Simulation summary

| Crystal | Space group | System | Functional | Mean atomic volume [A^3/atom] | experiment |
|---|---|---|---|---|---|
| hafnium titanium silicide (HfTiSi₄) | F222, no. 22 | external pressure of 2.5 GPa | PBE | 15.1 | - |
| Nb-Mo-Ir-Pt compound Nb₂Mo₄IrPt | Pm, no. 6 | ε_[010] = -1.6%, uniaxial | PET-OMAD-S (machine-learned potential) | 15.6 | - |
| NaLaRu2O6 | I-42m | -0.8% biaxial strain in the (001) plane | SevenNet-0 (machine-learned potential) | 11.9 | - |
| 2H-silicon carbide | P6₃mc, no. 186 | ε_[112̄0] = -1.5%, uniaxial | GFN1-xTB (tight binding) | 11.2 | unstrained SiC (P63mc): volume 10.34 Å³/atom (diffraction) |